Ge2 Sn1 (Cmcm) | PET-OMat-S (machine-learned potential) | mean atomic volume: 27.9 Å³ per atom
zircon-type YVO₄, Ce_{Y} defect, 1 in 6 | AM05+U+SOC | calculated largest gap near E_F: 2.040 eV | calculated energy gap between occupied and unoccupied states: 0.992 eV; vs experimental value: undoped YVO4 (zircon, I41/amd): band gap 3.8 eV (single crystal, optical absorption and reflectance)
wolframite-type GaTaO₄, Re_{Ta} defect, 1 in 4 | r2SCAN | total magnetization of the cell: 2 μB | maximum spin magnetic moment on a single atom: 1.030 μB
B2 PdCu (Pm3̄m), Bi_{Pd} defect, 1 in 16 | r2SCAN | unit-cell edge length a: 3.001 Å | average distance from the dopant site to its 8 nearest neighbors: 2.704 Å | per-atom volume change ΔV/V_0: 2.194 %